HfN3TaZr (P3m1) | DFT-r2SCAN | volume 11 Å³ per atom
BaCaHf2O6 (Pmm2), at 2 GPa | PBE0 | computed smallest direct gap 6.129 eV
BiLi2NbO6 (R-3), -1% biaxial strain in the (0001) plane | DFT-PBE (remark: doubtful) | hole mass (harmonic mean over directions) 2.188 m_e
GaInSb2 (P3m1) | PET-OMat-S+D3(BJ) (machine-learned potential) | shear modulus (Hill average) 20.46 GPa | Young's modulus (Hill average) 52.94 GPa | elastic constant C11 71.01 GPa | elastic constant C12 31.86 GPa | elastic constant C13 22.93 GPa | elastic constant C33 88.42 GPa
CGe2Pb (P3m1), at 6 GPa | DFT (LDA) | volume 17 Å³ per atom
BaMg4Sr (P63mc) | PET-OMat-S (machine-learned potential) | elastic constant C44 7.71 GPa | Poisson's ratio (Hill average) 0.334 | longitudinal speed of sound in a polycrystal 3.511 km/s | transverse speed of sound in a polycrystal 1.751 km/s | elastic Debye temperature 183.4 K
niobium nitride (Fm-3m), at 2.5 GPa | optB88-vdW | volume 11 Å³ per atom [measured: NbN (Fm-3m) at ambient pressure: volume 10.52 Å³/atom (diffraction)]
MnPb2S3 (C2/m) | DFT-PBEsol | computed band gap 0.0 eV
ScTaO4 (Pnc2), -1.6% uniaxial strain along [001] | MACE-MPA-0 (machine-learned potential) | energy relative to the unstrained cell 1.542 meV/atom | uniaxial stress, positive in tension -2.602 GPa
marcasite FeS2 (Pnnm), +3% biaxial strain in the (001) plane | DFT (LDA) | volume 13 Å³ per atom [measured: unstrained FeS2 (Pnnm): volume 13.61 Å³/atom (diffraction)]
B2C6Cs (Amm2) | DFT-PBE (remark: doubtful: the k-mesh, or the interpolation on it, may be too coarse) | density of states within about 0.2 eV of the Fermi level 0.233 states/eV per atom
Mo2SeTe7Ti2 (P3m1) | optB86b-vdW | density of states within about 0.4 eV of the Fermi level 0.469 states/eV per atom